Simulation summary

Q: What does PBE give for Ga substituting for Sn (site 2 of 2) in SnO2 (Cmmm) (under -2.4% of biaxial strain in the (110) plane, 1 in 8)?
A: The unit-cell edge length a is 6.669 Å, the length of lattice vector b is 6.870 Å, the c-axis length is 3.165 Å, the average distance from the dopant site to its 6 nearest neighbors is 2.009 Å and the per-atom volume change ΔV/V_0 is -0.335 %.

Q: What does r²SCAN give for Co2SiO4 (Fd-3m)?
A: The D(E) averaged from about 0.4 eV below to about 0.4 eV above E_F is 0.575 states/eV per atom, the spin polarization near E_F is -99.95 % and the maximum site-projected spin moment is 2.682 μ_B.
When Co2SiO4 (olivine, Pnma) is measured, the ordered moment is 3.86 μB (single crystal, for Co, 2.5 K, Co1 site (0,0,0), total moment, single-crystal neutron diffraction).

Q: What does PBE give for the (100) facet of W2Ga5 intermetallic (P4/mbm, tetragonal) (9.1 Å film)?
A: The D(E) averaged from about 0.2 eV below to about 0.2 eV above E_F is 0.487 states/eV per atom.

Task: estimate the r²SCAN+D3(BJ)-ATM result for the neutral Cu_i defect in Al2S3 (aluminum sulfide) (Cc, monoclinic) (30-atom cell, S-rich) (remark: doubtful: it includes the strain energy of another functional's geometry).
Answer: E_form 2.1 eV

Task: estimate the MACE-MPA-0 (machine-learned potential) result for Sr2InSbN4 (C2/m, monoclinic).
Answer: ΔE_f -0.2 eV/atom

Task: estimate the PET-MAD-S 1.6+D3(BJ) (machine-learned potential) result for ferroelectric LiTaO3.
Answer: volume per atom 10 Å³/atom
Experimentally, LiTaO3 (R3c) has a volume of 10.57 Å³/atom (293 K, diffraction).

Q: What does PET-OMat-S+D3(BJ) (machine-learned potential) give for the neutral V_S defect (site 4 of 4) in WMoS2Se2 (P3m1, trigonal) (36-atom cell, from the pure elements)?
A: The E_form is 3.8 eV.

Q: What does PW91 give for the (001) facet of ZnP2 (zinc phosphide) (P41212, tetragonal) (4.6 Å film)?
A: The ionization energy is 5.1 eV.

Task: estimate the PBE result for the (10-10) facet of Cu2Al3 intermetallic (P-3m1, trigonal) (10.8 Å film).
Answer: surface energy 1.4 J/m^2

Task: estimate the MACE-MPA-0 (machine-learned potential) result for the neutral V_O defect (site 2 of 4) in Mg4CdZnO6 (magnesium cadmium zinc oxide) (P2/m, monoclinic) (24-atom cell, from the pure elements).
Answer: E_form 4.7 eV

Task: estimate the PET-OMat-S (machine-learned potential) result for the Zn_Ga defect in Al3GaO6 (aluminum gallium oxide) (R3, rhombohedral) (1 in 4).
Answer: substitution energy 2.2 eV

Task: estimate the PBE result for the (110) facet of ZnSe (zinc selenide) (14.2 Å film).
Answer: ionization energy 5.7 eV
Experiment gives the (110) surface of ZnSe (F-43m) an ionisation energy of 6.82 eV ((110) face, photothreshold).

Q: What does r²SCAN give for AgIn (C2/m)?
A: The volume per atom is 21 Å³/atom.

Task: estimate the r²SCAN result for C15 TaV2 (Fd-3m, cubic).
Answer: D(E) averaged from about 0.4 eV below to about 0.4 eV above E_F 0.991 states/eV per atom

Q: What does PBEsol give for the Se_Cl defect in Cs2ReCl6 (cesium rhenium chloride) (Fm-3m, cubic) (1 in 24)?
A: The substitution energy is 1.8 eV.

Q: What does LDA give for ScCdInO4 (scandium cadmium indium oxide) (R3m, rhombohedral)?
A: The softest optical mode frequency at q = 0 (negative if unstable) is 56.93 1/cm.